crystal & space group & case & experimental value & method & remark & result \\
\hline
KLaTiO4 & P4/nmm & (100) surface, 3.8 Å film & - & hybrid DFT (HSE06) & - & EA 1.28 eV \\
rutile ruthenium dioxide & - & - & - & DFT (LDA) & - & density of states N(E) averaged over approximately EF ± 0.4 eV 0.641 states/eV per atom \\
ilmenite-type magnesium metastannate & - & - & MgSnO3 (phase not stated): optical gap = 3.38 eV (film, direct allowed, spray-deposited from 1:1 Mg:Sn solution, annealed at 500 C, Tauc plot) & HSE06@PBE & - & theoretical band gap 4.38 eV \\
ordered MoSe0.75Te1.25 & Pm & P_Te center (site 2 of 5), dopant: P, 20% & - & r2SCAN+rVV10 & - & density of states N(E) averaged over approximately EF ± 0.4 eV 0.323 states/eV per atom \\
TiCrCl6 & - & 2D form & - & DFT-PBEsol & - & a 6.097 Å; mean nearest-neighbour distance 2.353 Å; thickness t measured between outermost atomic centres 2.701 Å; average distance between Cl and its 2 nearest neighbours 2.366 Å \\
Zr2VN3 (10-10) surface & P-3m1 & slab thickness = 8.1 Å & - & DFT-PBE & doubtful & density of states N(E) averaged over approximately EF ± 0.2 eV 0.485 states/eV per atom \\
wurtzite cadmium telluride (10-10) surface & - & slab thickness = 15.9 Å & - & DFT-PBEsol & - & E_surf 0.24 J/m2 \\
ordered In0.5Ga0.5Te & R-3m & - & - & DFT (r2SCAN) & - & density of states N(E) averaged over approximately EF ± 0.4 eV 0.355 states/eV per atom \\
rock-salt BaSe & Fm-3m & - & band gap = 3.7 eV & HSE03 & - & theoretical maximum gap around the Fermi energy 2.556 eV; theoretical HOMO-LUMO energy gap ΔEHL 2.556 eV \\
K3NaTeSO8 & P3m1 & - & - & DFT-PBEsol & - & highest Γ-point phonon frequency of the simulation cell 1104 cm^-1 \\
NiAg2Cu2Al5 & Cm & - & - & MACE-MPA-0 (machine-learned potential) & - & bulk modulus B 103 GPa \\
WMoS3Se & P3m1 & neutral W_S center (site 2 of 3), 24 atoms per supercell & - & PBE0 & doubtful & total spin moment per cell 0.500 μB; largest atomic spin magnetic moment 0.659 μB \\
TiNi2Al3 & P-3m1 & neutral V_Al center (next to 6 Al and 6 Ni), 24 atoms per supercell & - & DFT-PBE & - & density of states N(E) averaged over approximately EF ± 0.4 eV 0.763 states/eV per atom \\
ordered As2S1.5Se1.5 & Cm & - & - & PBE+D3(BJ) & - & mean spacing of neighbouring layers 6.494 Å \\
chalcopyrite ZnSnP2 & I-42d & (110) surface, 4.0 Å film & bulk ZnSnP2 (chalcopyrite, I-42d): band gap = 1.66 eV (at Γ) & HSE06@PBE & - & theoretical band gap 1.84 eV \\
HfPtS2Se2 & Imm2 & Ta_Hf center, 1/4 substitution & - & DFT-PBE & - & theoretical maximum gap around the Fermi energy 0.246 eV; theoretical HOMO-LUMO energy gap ΔEHL 0.000 eV \\
MgCdHgZnTe4 & C2 & - & - & PBEsol+D3(BJ) & - & hole effective mass (harmonic mean over directions) 0.202 m_0; mixing energy relative to Cd2HgZnTe4 and Mg2HgZnTe4 in the I-4 structure -0.054 meV/atom \\
Mg6As2BiSb & Fmm2 & - & - & PBEsol+D3(BJ) & doubtful: it includes the strain energy of another functional's geometry & heat of formation -0.34 eV atom⁻¹ \\
ordered Ba0.5Sr0.5Cl2 (1 0 1) surface & P4/mmm & slab thickness = 12.3 Å & - & DFT-PBE & doubtful: it includes the strain energy of another functional's geometry & E_surf 0.12 J/m2 \\
In2ScGaO6 & R3 & Cd substituting for Ga, 1 in 4 & - & DFT-PBEsol & - & total spin moment per cell 1 μB; largest atomic spin magnetic moment 0.107 μB \\
BST50 & I4mm & - & Ba0.5Sr0.5TiO3 (alloy, Pm-3m): electronic permittivity = 5.43 (298 K, square of refractive index, film deposited at 25% OMR, refractive index squared), refractive index = 1.97 (film, at 800 nm) & DFT-PBE & - & average ε∞ 5.894; zero-frequency electronic refractive index (directional average) 2.428 \\
Cd2Sn2GeO8 & P-1 & Cr_Sn center, 1/4 substitution & - & DFT (r2SCAN) & - & a 3.094 Å; lattice constant b 7.222 Å; lattice parameter c 8.145 Å; average bond length at the dopant site (6 nearest neighbors) 1.950 Å; ΔV_atom/V_atom -2.941 % \\
RuCoSi2 & P4/mmm & - & - & DFT-PBEsol & - & density of states N(E) averaged over approximately EF ± 0.2 eV 0.459 states/eV per atom; isotropic shear modulus μ (Hill approximation) 90.74 GPa; modulus of elasticity (Hill average) 243.6 GPa; elastic tensor component C11 395.6 GPa; elastic tensor component C12 205.7 GPa; elastic tensor component C13 168.2 GPa \\
FeNbSe4 & Cm & 2D form, 1 layer thick & - & PBE+D3(BJ) & - & workfunction 4.71 eV \\
corundum-type indium sulfide & - & - & volume = 21.83 Å³/atom (diffraction) & PET-OMAD-S+D3(BJ) (machine-learned potential) & - & average volume per atom 21.4 Å³ per atom \\
BiSb3Se3Te3 & Cm & - & - & PBE+D3(BJ) & - & a 19.58 Å; lattice constant b 4.182 Å; lattice parameter c 7.233 Å; mass per unit volume 6.751 g/cc; mean nearest-neighbour distance 2.887 Å; ∠(a, c) of the conventional cell 97.41 deg \\
ordered NiGe0.5Si0.5 (0 1 0) surface & Pmc2_1 & slab thickness = 11.3 Å & - & DFT-PBEsol & - & mean nearest-neighbour distance 2.280 Å; extent of the slab's atomic coordinates along the surface normal 9.898 Å; closest atom–atom distance 2.210 Å \\
CdHgZn2S4 & P3m1 & at a (0001) biaxial strain of +2.4% & - & HSE06@PBE & - & theoretical maximum gap around the Fermi energy 1.758 eV; theoretical HOMO-LUMO energy gap ΔEHL 1.758 eV \\
ordered W0.5Mo0.5Te2 & Pmma & - & - & DFT (LDA) & doubtful & me* 0.48 m_0 \\
SnGeSiN4 & Pm & neutral Ge-on-Si antisite (site 1 of 2), 28-atom cell & - & HSE06@PBE & - & theoretical maximum gap around the Fermi energy 3.089 eV; theoretical HOMO-LUMO energy gap ΔEHL 3.089 eV \\
ordered Ge0.625Si0.375 & P3m1 & neutral V_Ge center (site 3 of 5), 32-site supercell, μ_Ge at the Ge-rich limit & - & PET-OMat-S (machine-learned potential) & - & ΔEf 2.55 eV \\
WMoSi4 & - & (010) film, about 8 Å thick ({001} on the underlying tetragonal axes), with Al for the outermost Si & - & DFT-PBE & - & workfunction 3.27 eV \\